DFT results

[DFT-PBE] rhombohedral ordered Mg0.75Zn0.25O (space group R-3m, rhombohedral), -0.5% uniaxial strain along [11-20]: V/N = 9.7 Å3/atom
[DFT-PBEsol] MnTe (space group P63/mmc), -2% uniaxial strain along [11-20] (remark: not the ground state; doubtful): net magnetization = 1.82 μB/atom
[DFT-PBEsol] tetragonal ordered Sn0.5Ge0.25Si0.25 (space group P-4m2, tetragonal), -1.5% biaxial strain in the (001) plane, other dimensions held (remark: doubtful: the k-mesh, or the interpolation on it, may be too coarse; without LO-TO splitting): maximum zone-center phonon frequency (no LO-TO splitting) = 346 1/cm
[DFT-PBE] cubic cobalt chromite (space group F-43m, cubic): mass density = 5.122 g cm⁻³, average nearest-neighbour interatomic distance = 1.984 Å, unit-cell parameter a = 8.380 Å, average distance from the Cr site to its 6 nearest neighbors = 2.005 Å [observed: CoCr2O4 (Fd-3m): density = 5.14 g/cm³ (298 K)]
[SevenNet-0 (machine-learned potential)] Li2HfWO6 (space group R3), -4.5% uniaxial strain along [0001], other dimensions held: elastic strain energy = 15.95 meV per atom, σ_uniaxial (tensile > 0) = -10.41 GPa
[DFT-PBEsol] calcite-type zinc carbonate, +1.6% biaxial strain in the (0001) plane: elastic strain energy = 4.190 meV per atom, average of the two in-plane principal stresses (tension taken as positive) = 4.450 GPa
[DFT-r2SCAN] tetragonal VTaS5 (space group I4mm, tetragonal): V/N = 31.5 Å3/atom
[HSEsol] CsCrP2Se7 (space group C2), at 1 GPa: net magnetization = 0.27 μB/atom
[GLLB-SC] WMo3S8, sheet, +3% uniaxial strain along a shortest lattice vector: me* = 0.37 mₑ
[SevenNet-l3i5 (machine-learned potential)] hexagonal NaSb (space group P63/mmc, hexagonal), started as NiAs type: V/N = 29.0 Å3/atom [observed: NaSb (P21/c): volume = 29.80 Å³/atom (diffraction)]
[DFT-PBEsol] cubic ordered TlMg0.5Zn0.5H3 (space group Fm-3m, cubic): harmonic average of the effective mass of holes over crystal directions = 0.486 mₑ
[DFT-PBE] monoclinic AlGaInN3 (space group Cm, monoclinic), +1% uniaxial strain along [100]: me* = 0.15 mₑ
[PET-MAD-S 1.6 (machine-learned potential)] monoclinic ZrTi2N3 (space group P2/m, monoclinic): ΔHf = -1.93 eV atom⁻¹
[PET-OMat-S (machine-learned potential)] monoclinic MoTiZr2Si8 (space group P2, monoclinic): V/N = 15.2 Å3/atom
[rigid-ion Morse (force field)] brookite TiO2 (space group Pbca): Voigt–Reuss–Hill shear modulus = 110.0 GPa, VRH Young's modulus = 280.7 GPa, νH = 0.276, polycrystalline longitudinal elastic wave velocity vl = 9.328 km/s, transverse elastic wave velocity in the polycrystal = 5.185 km/s, ΘD (elastic) = 777.6 K [observed: TiO2 (P42/mnm): Poisson's ratio = 0.28 (296 K, purity 99.6%, sample density 4.01 g/cm3); TiO2 (phase not stated): Young's modulus = 283 GPa (298 K, isotropic average from single-crystal elastic constants); TiO2 (rutile, P42/mnm): shear modulus = 108.1 GPa (isotropic polycrystalline average), longitudinal speed of sound = 9.21 km/s, transverse speed of sound = 5.138 km/s (single crystal, 298 K, Hill average from single-crystal constants, ultrasonic pulse), Debye temperature = 780.1 K (298 K, from elastic constants, Hill average of single-crystal elastic constants, ultrasonic pulse)]
[DFT-PBE] trigonal magnesium tin nitride (space group P3m1, trigonal): V/N = 14.4 Å3/atom
[DFT-PBEsol] orthorhombic PtCo4Fe3 (space group Cmmm, orthorhombic), -2.4% uniaxial strain along [001]: unit-cell parameter a = 6.298 Å, length of lattice vector b = 7.736 Å, lattice parameter c = 3.794 Å, mass density = 10.75 g cm⁻³, average nearest-neighbour interatomic distance = 2.428 Å, shortest bond length from Pt to its first coordination sphere = 2.494 Å
[WC] tetragonal Co2PdFe (space group I4/mmm, tetragonal), +2.4% biaxial strain in the (001) plane, other dimensions held: net magnetization = 1.65 μB/atom
[DFT-PBE] rhombohedral Ti4WC5 (space group R-3m, rhombohedral), +3% biaxial strain in the (10-10) plane: unit-cell parameter a = 3.053 Å, lattice parameter c = 38.85 Å, mass density = 6.766 g cm⁻³, average nearest-neighbour interatomic distance = 2.164 Å, shortest bond length from W to its first coordination sphere = 2.176 Å, longest W bond length in the first coordination shell = 2.211 Å
[r²SCAN+rVV10] monoclinic selenium disulfide (space group C2, monoclinic), +2% biaxial strain in the (010) plane: calculated smallest direct gap = 1.771 eV
[DFT-PBE] triclinic Ga9In2YN12 (space group P1, triclinic), +3% biaxial strain in the (010) plane: me* = 0.11 mₑ
[DFT-PBEsol] monoclinic NiPdGeSi (space group Pm, monoclinic), +0.8% uniaxial strain along [100] (remark: doubtful: the k-mesh, or the interpolation on it, may be too coarse): elastic strain energy = 0.413 meV per atom, σ_uniaxial (tensile > 0) = 0.709 GPa
[HSEsol] trigonal GaGe2SbSe5 (space group P3m1, trigonal): calculated bandgap energy = 0.25 eV
[DFT-PBEsol] monoclinic ordered Sn0.25Ge0.75O2 (space group C2/m, monoclinic), +1% uniaxial strain along [001], other dimensions held: calculated smallest direct gap = 1.444 eV
[HSE06@PBE] Al2PAs (space group R3m), +3% biaxial strain in the (0001) plane: calculated smallest direct gap = 2.384 eV
[PET-MAD-S 1.6 (machine-learned potential)] trigonal ordered PbHg2S1.5Te1.5 (space group P3m1, trigonal): V/N = 34.0 Å3/atom
[DFT-PBEsol] monoclinic ordered RbTa0.5Nb0.5O3 (space group Pm, monoclinic): ΔHf = -2.63 eV atom⁻¹
[DFT-PBE] tetragonal SnHfO4 (space group I-4, tetragonal) (remark: doubtful): harmonic average of the effective mass of holes over crystal directions = 4.707 mₑ
[DFT-PBE] rhombohedral ordered Ga0.5Al0.5P0.5Sb0.5 (space group R3m, rhombohedral): Voigt–Reuss–Hill shear modulus = 36.90 GPa, VRH Young's modulus = 92.01 GPa, elastic constant C11 = 116.4 GPa, elastic constant C12 = 35.50 GPa, elastic constant C13 = 28.65 GPa
[DFT-PBE] cubic TiNaKF6 (space group F-43m, cubic): unit-cell parameter a = 8.400 Å, mass density = 2.510 g cm⁻³, average nearest-neighbour interatomic distance = 2.059 Å
[DFT-PBE] FeB-type titanium monosilicide (space group Pnma, orthorhombic), +2% uniaxial strain along [001]: density of states within about 0.2 eV of the Fermi energy = 0.335 states/eV per atom, elastic strain energy = 4.953 meV per atom, σ_uniaxial (tensile > 0) = 5.149 GPa
[PBE+D3(BJ)] rhombohedral BiAuAsBr (space group R3m, rhombohedral), +1.6% uniaxial strain along [1-100]: lattice parameter c = 19.87 Å, mass density = 8.599 g cm⁻³, average nearest-neighbour interatomic distance = 2.815 Å, shortest bond length from Bi to its first coordination sphere = 2.937 Å, longest Bi bond length in the first coordination shell = 3.340 Å, mean transverse normal strain = -0.682 %